BaCaTi2O6 (space group Fm-3m) by LDA -> calculated smallest direct gap 1.825 eV
Ni3Au3Sn2 (space group Amm2) by GGA-PBEsol -> formation energy -0.02 eV/atom
IrCo$_2$Ni (space group P2$_1$/m) by GGA-PBEsol -> net magnetic moment 0.96 μB/atom
KMgH$_3$ (space group Pm-3m), +0.75% biaxial strain in the (001) plane by SevenNet-l3i5 (machine-learned potential) -> energy relative to the unstrained cell 0.310 meV/atom, mean in-plane stress, positive in tension 0.504 GPa
Ti2Ga (space group P63/mmc), -1% uniaxial strain along [11-20] by GGA-PBE -> mean transverse strain 0.322 %
BiIn$_2$GaO$_6$ (space group R3) by MACE-MPA-0+D3(BJ) (machine-learned potential) (remark: without LO-TO splitting) -> highest zone-center phonon frequency 608 cm-1
MgCr$_2$Nb$_2$O$_9$ (space group Cmc2$_1$) by PBE+U -> volume 12.3 Å³/atom
Zn$_8$S$_7$Se (space group Fmm2) by LDA -> formation energy -0.53 eV/atom
Ga2Te5 (space group I4/m) by revPBE -> calculated smallest direct gap 1.106 eV; vs lab value: Ga2Te5 (I4/m): smallest direct gap = 1.36 eV (film, optical absorption corrected for scattering)
B2 CaCd by MACE-MPA-0 (machine-learned potential) (remark: without LO-TO splitting) -> highest zone-center phonon frequency 131 cm-1
Pb2TiTaO6 (space group Fm-3m), at 4 GPa by MACE-MPA-0 (machine-learned potential) -> volume 12.9 Å³/atom
NbP (space group I4$_1$md), -0.5% biaxial strain in the (001) plane by GGA-PBEsol -> volume 15.5 Å³/atom
InGaAsSb (space group Pmm2) by WC (remark: without LO-TO splitting) -> highest zone-center phonon frequency 226 cm-1
Li2CoSnS4 (space group Fmm2) by PBEsol+U -> net magnetic moment 0.00 μB/atom
NbAl (space group Cmmm) by rev-vdW-DF2 (remark: without LO-TO splitting) -> highest zone-center phonon frequency 312 cm-1
HgGeBr$_6$, two-dimensional crystal by GGA-PBEsol -> electron affinity 5.30 eV